DFT results

| Formula | Space group | System | expt. | Method | Cell volume per atom [Å^3/atom] |
|---|---|---|---|---|---|
| tetragonal LiH$_{2}$N | - | - | volume = 8.13 Å³/atom (diffraction) | DFT-PBEsol | 8 |
| tantalum tetratelluride (TaTe$_{4}$) | P4/mcc, no. 124 | - | TaTe4 (P4cc): volume = 28.89 Å³/atom (diffraction) | DFT-PBEsol | 29 |
| tungsten mononitride (WN) | P6$_{3}$/mmc, no. 194 | - | WN (P-6m2): volume = 10.23 Å³/atom (diffraction) | DFT-PBE | 10 |
| Pb$_{4}$SnGe$_{5}$ | I$\bar{4}$m2, no. 119 | - | - | SCAN | 31 |
| Ga$_{7}$P$_{5}$As$_{2}$ | R3m, no. 160 | - | - | GFN1-xTB (tight binding) | 23 |
| SnPd$_{3}$ | Pmmn, no. 59 | ε$_{biax}$ = -0.8% in the (100) plane | unstrained SnPd3 (Pm-3m): volume = 15.71 Å³/atom (diffraction) | DFT-PBEsol | 16 |
| Hf3ZrO8 | Amm2 | - | - | PET-OMat-S (machine-learned potential) | 11 |
| ZrHfN$_{2}$ | P$\bar{6}$m2, no. 187 | ε$_{biax}$ = -1.6% in the (0001) plane | - | DFT (LDA) | 11 |
| vacancy-ordered double perovskite cesium hexaiodostannate | - | -0.75% [111] uniaxial strain | unstrained Cs2SnI6 (Fm-3m): volume = 43.67 Å³/atom (293 K, diffraction) | DFT-PBE | 48 |
| barium hydride fluoride (BaHF) | F$\bar{4}$3m, no. 216 | - | - | DFT-PBEsol | 20 |
| Ga$_{4}$P | P$\bar{4}$3m, no. 215 | - | - | DFT (LDA) | 19 |
| Ga$_{2}$In$_{3}$P$_{3}$As$_{2}$ | Imm2, no. 44 | ε$_{biax}$ = +0.75% in the (010) plane | - | DFT (LDA) | 24 |
| alpha-MgCl2 | R-3m | +1% biaxial strain in the (0001) plane | unstrained MgCl2 (R-3m): volume = 21.88 Å³/atom (diffraction) | PBE+D3(BJ) | 22 |
| VCaS$_{3}$ | P4mm, no. 99 | - | - | DFT-PBEsol | 21 |
| InSc$_{4}$Y$_{3}$N$_{8}$ | Pm, no. 6 | at 3 GPa | - | DFT-PBE | 13 |
| AgNaB$_{2}$Se$_{4}$ | I422, no. 97 | - | - | DFT-PBEsol | 18 |